Computed values

Compound, Space group, Case, Functional, Remark, Result
monoclinic Ta4Tl2O11, C2/c, -, G₀W₀@r²SCAN, -, theoretical difference between the direct and fundamental G0W0 band gaps without excitonic effects 0.06 eV
monoclinic NbAlO3 (40-1) surface, C2/m, -, r²SCAN, -, E_surf 1.87 J m⁻²
rhombohedral Rb7Na3Er4IO3F21, R3, -, HSE, 4f levels left out, theoretical band-gap energy 6.38 eV
hexagonal Al3V12C8 (0001) surface, P63/mcm, -, r²SCAN, -, E_surf 2.49 J m⁻²
tetragonal ordered BeTe0.8S0.2, I-4, carriers: holes, "a thermal average over PBEsol's bands (fitted to HSE06's, with spin-orbit coupling)", -, HSE06 hole conductivity mass m*_cond 0.578 mₑ
Pd3Se2, R32, -, r²SCAN, -, density 8.38 g/cm³; ΔE vs. competing phases 16 meV/atom; cohesive energy 3.78 eV/atom; density of states at the Fermi level 0.37 per eV per atom
CuPt2TiO7, P-1, -, HSE, -, theoretical band-gap energy 2.50 eV
HfTaPS, Imm2, -, r²SCAN, -, density 10.67 g/cm³; ΔE vs. competing phases 57 meV/atom; cohesive energy 6.47 eV/atom; density of states at the Fermi level 0.03 per eV per atom
tetragonal HgCuAgSiTe4, I-4, -, HSE, -, theoretical band-gap energy 0.67 eV
orthorhombic NbTlSe3 (130) surface, Cmc21, -, r²SCAN+rVV10, perhaps lowered by a distortion, E_surf 0.26 J m⁻²
orthorhombic TiMgSb2O8, Cmmm, -, r²SCAN, -, r2SCAN high-frequency relative permittivity 4.44
rhombohedral VGaNa4O4, R-3m, pH: 7, "a Pourbaix diagram (r²SCAN, with tabulated energies of ions and oxides)", -, Pourbaix decomposition energy at pH 7 and 1.23 V 1.26 eV/atom; proportion of atoms other than O and H forming aqueous or gaseous species at 1.23 V and pH 7 83 %; volume ratio of oxygen-containing solid products to the parent phase at pH 7 and 1.23 V 0.2